Simulation summary

vdW-DF-C09 run on γ-nickel orthosilicate finished: largest spin moment on one atom = 1.562 μB [expt.: Ni2SiO4 (Pnma): ordered moment = 2.03 μB (for Ni, 2 K, neutron powder diffraction)]